DFT results

tetragonal strontium barium sulfide (Sr₃BaS₄) (P4/mmm)
functional: r²SCAN
enthalpy of formation: -2.44 eV per atom

HfIr2Cu (I4/mmm)
functional: GGA-PBEsol
average DOS within approximately ±0.2 eV of the Fermi level: 0.762 states/eV per atom
average vF: 3.913 10⁵ m/s
Hill shear modulus: 88.16 GPa
Young's modulus (Voigt–Reuss–Hill average): 235.8 GPa
C11: 323.7 GPa
C12: 184.2 GPa

Mn2AlIn3 (Fmmm)
functional: HSE
Poisson's ratio (Voigt–Reuss–Hill average): 0.224
longitudinal wave velocity of the polycrystalline aggregate: 3.847 km s⁻¹
polycrystalline transverse sound velocity: 2.295 km s⁻¹
Debye temperature from elastic constants: 267.4 K

trigonal CoNi₂Al₃ intermetallic (P3̄m1)
functional: GGA-PBEsol
c-axis resistivity–mean free path product: 7.613 10⁻¹⁶ Ω m²

Y2PTe (R-3m)
functional: r2SCAN-L
average DOS within approximately ±0.2 eV of the Fermi level: 0.386 states/eV per atom
average vF: 5.688 10⁵ m/s

CsCl-type CsI, at 1 GPa
functional: DFT-LDA
V/N: 40.7 A^3/atom
measured: CsI (Pm-3m) at ambient pressure: volume 47.62 Å³/atom (diffraction)

tetragonal ScZr₂Al intermetallic (P4/mmm)
functional: HSE12s
theoretical Eg: 0.00 eV

tetragonal CaBaH₂N₂ (I4₁md)
functional: DFT-LDA
average electron effective mass: 0.30 m0

rhombohedral CrMo₃Ru₂ intermetallic (R3̄m), +2.4% biaxial strain in the (11-20) plane
functional: r2SCAN+SOC
theoretical Eg: 0.00 eV

tetragonal cesium gold carbide (CsAuC₂) (P4/mmm)
functional: HLE16
theoretical Eg: 3.59 eV

antiperovskite Sc3InN (Pm-3m)
functional: r²SCAN
lowest q = 0 optical phonon frequency ν_opt (minus sign if imaginary): 153.6 cm-1

hexagonal RbBrF₂ (P6₃/mmc)
functional: r2SCAN+D3(BJ)
⟨ε∞⟩: 2.133
orientationally averaged refractive index in the long-wavelength limit: 1.461
birefringence n∥ − n⊥ relative to the optic axis: 0.204

cubic ZrPdAuSn intermetallic (F4̄3m), on the lattice of ZrPdCuSn
functional: PET-MAD-S 1.6 (machine-learned potential)
lowest q = 0 optical phonon frequency ν_opt (minus sign if imaginary): 93.70 cm-1

cubic Au₇Sn intermetallic (Fm3̄m), on the lattice of Pt7Sn
functional: HSE
average DOS within approximately ±0.2 eV of the Fermi level: 0.264 states/eV per atom

tetragonal Li₄OI₂ (I4/mmm)
functional: r2SCAN0
theoretical Eg: 6.53 eV

La2Cu2GeZn (P-6m2)
functional: r²SCAN
crystal density: 6.764 g/cm3
average nearest-neighbor distance: 2.722 angstrom
a: 4.286 angstrom
unit-cell edge length c: 8.378 angstrom
mean Zn-site bond distance (CN = 3): 2.474 angstrom

MgScAgNi (F-43m)
functional: HISS
average DOS within approximately ±0.2 eV of the Fermi level: 0.514 states/eV per atom
average vF: 6.958 10⁵ m/s
Hill shear modulus: 31.02 GPa
Young's modulus (Voigt–Reuss–Hill average): 83.31 GPa
C11: 121.7 GPa
C12: 71.70 GPa

tetragonal SnCdCuAgS₄ (I4̄)
functional: HISS+SOC
theoretical lowest direct bandgap: 1.579 eV

monoclinic Cu₄AgIn intermetallic (C2/m), on the lattice of Au4AgIn
functional: GGA-PBEsol
theoretical Eg: 0.00 eV

tetragonal platinum sulfide (PtS) (P4₂/mmc), -1% uniaxial strain along [100]
functional: PBEsol0+SOC
lowest q = 0 optical phonon frequency ν_opt (minus sign if imaginary): 115.5 cm-1

orthorhombic Y₂Cu₂In intermetallic (Immm)
functional: GGA-PBEsol
longitudinal wave velocity of the polycrystalline aggregate: 4.231 km s⁻¹
polycrystalline transverse sound velocity: 2.111 km s⁻¹
Debye temperature from elastic constants: 257.9 K

monoclinic Zn₂Cd₂Se₃Te (Cm)
functional: GGA-PBEsol
lowest q = 0 optical phonon frequency ν_opt (minus sign if imaginary): 38.26 cm-1

monoclinic Al₂In₂SbAs₃ (Cm)
functional: PET-OMat-S+D3(BJ) (machine-learned potential)
lowest q = 0 optical phonon frequency ν_opt (minus sign if imaginary): 39.11 cm-1

rhombohedral lithium gold hydride (LiAuH₂) (R3̄m)
functional: HSE
V/N: 10.8 A^3/atom

orthorhombic SnCdSTe (Pmm2)
functional: MS0
average DOS within approximately ±0.2 eV of the Fermi level: 0.061 states/eV per atom

monoclinic CdSbP (C2), +1.5% uniaxial strain along [100], other dimensions held
functional: B3LYP
remark: without LO-TO splitting
highest optical phonon frequency at Γ: 406 cm-1

Hg2InAlCl4 (Cm)
functional: r²SCAN
theoretical Eg: 1.38 eV

hexagonal Ti₄Al₃ intermetallic (P6/mmm)
functional: HSE
remark: without LO-TO splitting
highest optical phonon frequency at Γ: 502 cm-1

tetragonal Al₂SbAs (P4/mmm), +2.4% uniaxial strain along [110], other dimensions held
functional: HSE
remark: without LO-TO splitting
highest optical phonon frequency at Γ: 261 cm-1

monoclinic Ta₂CrMn₂Re intermetallic (C2/m)
functional: r²SCAN
remark: doubtful
net spin moment: 0.68 μB/atom

orthorhombic MgCdSTe (Pmm2)
functional: HSE
remark: without LO-TO splitting
highest optical phonon frequency at Γ: 311 cm-1

monoclinic Cd₃BeSeTe₃ (Cm)
functional: PET-OMAD-S (machine-learned potential)
remark: without LO-TO splitting
highest optical phonon frequency at Γ: 429 cm-1